| crystal | symmetry | functional | result | experiment |
|---|---|---|---|---|
| ZnTbCsSe3 | No. 63 | HSE06 hybrid DFT | volume 31 Å³ per atom | volume = 29.93 Å³/atom (153 K, diffraction) |
| Zn3Nb3C | No. 227 | r2SCAN meta-GGA | formation energy -0.4 eV per atom | - |